Computed values

ordered K0.2Li0.8Br in #9 by r²SCAN -> cell volume per atom 28.4 Å3/atom
Gd2PtHfO4 in P4/mmm by GGA-PBE -> net magnetization 0.00 μ_B/atom
Li2O2Pb in #31 by r²SCAN -> formation enthalpy -1.65 eV atom⁻¹
MgPu2Ru in #139 by GGA-PBE -> cell volume per atom 21.8 Å3/atom
B2 RhAl in Pm-3m by r²SCAN -> formation enthalpy -1.17 eV atom⁻¹ [experiment: formation enthalpy -212.7 kJ/mol (powder, direct synthesis calorimetry)]
Fe3O10V3 in #2 by r²SCAN+U -> net magnetization 0.69 μ_B/atom
As2KNi3 in #12 by r²SCAN -> formation enthalpy -0.36 eV atom⁻¹
AlGaIn2N4 in #82 by r²SCANh -> calculated lowest direct bandgap 2.02 eV, ρ_calc 6.15 g/cm^3, decomposition energy (negative if stable) 37 meV atom⁻¹
AsMnNaO4 in #74 by r²SCAN+U -> net magnetization 0.00 μ_B/atom
SrZnOS in P63mc by r²SCANh -> net magnetization 0.00 μ_B/atom
OsN2 (osmium dinitride) in #58 by GGA-PBE -> ρ_calc 13.14 g/cm^3, decomposition energy (negative if stable) 545 meV atom⁻¹, E_coh 5.78 eV atom⁻¹, density of states at the Fermi level 0.27 per eV per atom
CsLuS2 in #194 by r²SCAN+rVV10 -> formation enthalpy -2.12 eV atom⁻¹